[HISS] monoclinic Zr3Ti2TaN6 [#12]: DOS near EF (about ±0.4 eV) = 0.330 states/eV per atom
[r2SCAN] orthorhombic GeSiCSn [#25]: ΔEf = 0.47 eV per atom
[r2SCAN] Ca2Ag5Zn5 [Pmmm], neutral Ca vacancy (next to 10 Ag and 8 Zn), 24-atom cell: DOS near EF (about ±0.4 eV) = 0.393 states/eV per atom
[r2SCAN] monoclinic IrCo5Al6 [#12], Ni-on-Co substitution (site 1 of 3), 1 of 15 replaced (remark: doubtful): DOS spin polarization near EF = 1.78 %, total spin moment per cell = 1.405 Bohr magnetons, maximum atom-resolved spin moment = 0.717 Bohr magnetons
[r2SCAN+rVV10] cubic MgScIrNi(110) slab [#216], 8.8 Å thick: surface energy per unit area = 1.88 J m⁻²
[r2SCAN] melilite-type Ca2ZnSi2O7, Bi-on-Zn substitution, 1 of 4 replaced: unit cell dimension a = 8.021 angstrom, unit-cell parameter c = 5.015 angstrom, mean distance between the dopant and its 4 nearest neighbours = 2.305 angstrom, volume change per atom = 5.458 %
[r2SCAN] orthorhombic BeZnS2 [#31]: electron effective mass m* = 0.39 m₀
[PBEsol] Ir4Rh5Ni [P4/mmm]: ΘD (elastic) = 468.8 K
[r2SCAN] cubic AlB3N4 [#215], Si-on-B substitution, 1 of 12 replaced: unit cell dimension a = 3.861 angstrom, mean distance between the dopant and its 4 nearest neighbours = 1.749 angstrom, volume change per atom = 2.972 %
[r2SCAN] rhombohedral CoNiCu2(11-20) slab [#160], 6.2 Å thick: DOS near EF (about ±0.2 eV) = 0.628 states/eV per atom, DOS spin polarization near EF = -51.05 %, maximum atom-resolved spin moment = 2.137 Bohr magnetons
[PBEsol] monoclinic Ta2SnO6 [#15]: volume = 12.9 Å^3/atom; vs experiment: Ta2SnO6 (Cc): volume = 12.85 Å³/atom (diffraction)
[HSE06] orthorhombic Ti3Mo2Pt(010) slab [#65], 19.9 Å thick: calculated band gap = 0.00 eV
[sX-LDA] monoclinic Cu2CoCrO4 [#12]: calculated maximum gap around the Fermi energy = 3.434 eV, calculated highest occupied to lowest unoccupied eigenvalue gap = 3.434 eV, maximum atom-resolved spin moment = 3.080 Bohr magnetons
[r2SCAN] rhombohedral Y8Sb3Te4S [#166], Ge-on-Sb substitution, 1 of 6 replaced: DOS near EF (about ±0.4 eV) = 0.402 states/eV per atom
[rVV10] monoclinic Ta5CdSe12 [#8], middle dopant pair: DOS near EF (about ±0.4 eV) = 0.533 states/eV per atom
[r2SCAN] In8P5Sb3 [Pm], As substituting for Sb (site 1 of 3), 1 in 6: unit cell dimension a = 8.681 angstrom, b-axis length = 4.326 angstrom, unit-cell parameter c = 12.23 angstrom, mean distance between the dopant and its 4 nearest neighbours = 2.626 angstrom, volume change per atom = -1.431 %